We ran PET-OMat-S (machine-learned potential) on Ag2CuSn in Pmm2, orthorhombic (-0.5% uniaxial strain along [001]) and found that its volume per atom is 17.9 Å³/atom.
In the lab, unstrained Li3PO4 (Pmn21) shows a volume of 9.72 Å³/atom (diffraction). We ran PBE on beta-Li3PO4 (-1.5% biaxial strain in the (100) plane) and found that its volume per atom is 9.7 Å³/atom.
When CdScS2Cl in P2/m, monoclinic is calculated with PET-MAD-S 1.6 (machine-learned potential), the volume per atom is 23.0 Å³/atom.
We ran WC on InGa3N2As2 in Pm, monoclinic (+1% uniaxial strain along [010]) and found that its volume per atom is 18.2 Å³/atom.
When InAlNSb in Pmm2, orthorhombic is calculated with PBE, the volume per atom is 21.4 Å³/atom.
When MnNiCo2 in P4mm, tetragonal is calculated with PBE, the volume per atom is 10.8 Å³/atom.
Experiment gives HfO2 (P21/c) a volume of 11.53 Å³/atom (diffraction). When rutile HfO2 is calculated with LDA, the volume per atom is 12.1 Å³/atom.
When SnS (Fm-3m) is measured, the volume is 24.39 Å³/atom (diffraction). When rock-salt SnS is calculated with PBE, the volume per atom is 24.9 Å³/atom.
We ran PET-OMat-S (machine-learned potential) on Ta3TiO8 in Immm, orthorhombic (at 20 GPa) and found that its volume per atom is 10.9 Å³/atom.
When Hf3Zr3O2 in C2 is calculated with PBEsol, the volume per atom is 17.0 Å³/atom.
We ran PBEsol on Ca2BiTaO6 in P21/c, monoclinic (at 16 GPa) and found that its volume per atom is 12.3 Å³/atom.
Experiment gives MnTe (P63/mmc) a volume of 26.62 Å³/atom (diffraction). We ran MACE-MPA-0 (machine-learned potential) on MnTe in Cmcm, orthorhombic (remark: doubtful: it relaxed to a cell whose proportions differ from the given one's by over 8%) and found that its volume per atom is 23.9 Å³/atom.
We ran PET-MAD-S 1.6 (machine-learned potential) on Li2La2Ti3Se10 in I4/mmm, tetragonal (at 4 GPa) and found that its volume per atom is 21.3 Å³/atom.
When Pt2Pd2GeSi in Cm (-2.4% uniaxial strain along [010]) is calculated with r²SCAN, the volume per atom is 15.9 Å³/atom.
When Ni3Pd in Cmmm is calculated with LDA, the volume per atom is 11.4 Å³/atom.
When In8SeS4Te3 in Cmm2, orthorhombic (+0.75% uniaxial strain along [001]) is calculated with PET-MAD-S 1.6 (machine-learned potential), the volume per atom is 29.1 Å³/atom.
When PbSiP2 in P3m1, trigonal (+0.8% biaxial strain in the (0001) plane) is calculated with PBE+D3(BJ), the volume per atom is 25.7 Å³/atom.
We ran CHGNet 0.3.0 (machine-learned potential) on InAl3P4 in P3m1 (+1% biaxial strain in the (11-20) plane) and found that its volume per atom is 22.0 Å³/atom.
When Fe2Pt3Ni3 in P-4m2 is calculated with PBEsol, the volume per atom is 12.6 Å³/atom.
We ran PBE+D3(BJ) on MgSnO2 in Imma (-3.6% uniaxial strain along [010]) and found that its volume per atom is 16.2 Å³/atom.
When ZnHgSSe in P3m1, trigonal (at 1.5 GPa) is calculated with PBE, the volume per atom is 24.5 Å³/atom.
We ran rev-vdW-DF2 on InBNAs in P3m1, trigonal (at 2 GPa) and found that its volume per atom is 14.4 Å³/atom.
When Cs2KYCl6 in Fm-3m, cubic is calculated with PET-OMat-S (machine-learned potential), the volume per atom is 36.4 Å³/atom.
When HfZr2S6 in P-3m1, trigonal (-3% biaxial strain in the (0001) plane) is calculated with rev-vdW-DF2, the volume per atom is 19.1 Å³/atom.